Simulation summary

Bi4 Ge1 Se8 Sn1, 2D slab, biaxial strain ε_∥ = +1% by HSEsol (remark: doubtful) -> ionization energy 6.1 eV
Ru8Si (I4/mmm) by optB88-vdW -> density of states within about 0.2 eV of the Fermi level 0.942 states/eV per atom
Bi1 O3 Sc1 (#9), P = 2.5 GPa by HSEsol -> calculated smallest direct gap 3.794 eV
Fe1 La2 Li1 O6 (#148), under uniaxial strain of +1.5% in the [0001] direction, other dimensions fixed by r²SCAN (remark: not the ground state) -> net moment 0.3 μB/atom
α-cristobalite germanium oxide (#92) by PBEsol -> lowest optical phonon at the zone centre (negative if imaginary) 71.29 cm⁻¹, mean electronic relative permittivity 2.960, long-wavelength refractive index (mean over directions) 1.720, birefringence (extraordinary less ordinary index) -0.008; vs expt.: GeO2 (P42/mnm): electronic permittivity = 4.1 (in the basal plane); GeO2 (amorphous): refractive index = 1.607 (at 589 nm); GeO2 (hexagonal, P3121): size of the birefringence = 0.04
Co2 Ru1 Ta1 (#139), -0.8% equibiaxial strain in (001) by PET-OMat-S (machine-learned potential) -> volume 13 Å³/atom
Li1 Lu1 Ni1 Si1 (#216) by HSE06 -> calculated band gap 0.8 eV
Sb1 Sc1 Se3 (#11), +1.6% equibiaxial strain in (001) by HSE06+D3 -> calculated smallest direct gap 1.540 eV, hole mass (harmonic mean over directions) 0.618 m_e, energy relative to the unstrained cell 3.747 meV/atom, mean in-plane stress, positive in tension 1.420 GPa
Ge5 S2 Se3 (#139) by PET-MAD-S 1.6 (machine-learned potential) (remark: without LO-TO splitting) -> top optical phonon 213 cm-1
Ag4 Co1 (#72), [100] axis strained uniaxially by +0.75% by EAM (force field) -> volume 17 Å³/atom
Sc1 Y1 Zn6 (#123) by WC -> volume 17 Å³/atom
Al2 Ru1 (#139), +1.5% equibiaxial strain in (100) by HSE06 -> volume 14 Å³/atom
Ca3PSb (Pmmn), on the lattice of Sr3PSb by HSE06 -> onset of strong absorption (10 per μm) 2.140 eV, reflectance at 589 nm 33.24 %, refractive index at 589 nm 3.674, extinction coefficient at 589 nm 0.407, refractive index at 193 nm 1.073, extinction coefficient at 193 nm 1.694
C2I4O2Pt2 (C2/c), -1.6% biaxial strain in the (010) plane by rVV10 (remark: doubtful) -> mean electron mass 2.23 m_e
O6 Sr2 U1 Zn1 (#225) by PET-OMat-S (machine-learned potential) (remark: without LO-TO splitting) -> top optical phonon 760 cm-1
Ir1 Ru3 (#71) by r²SCAN -> energy of formation 0.5 eV/atom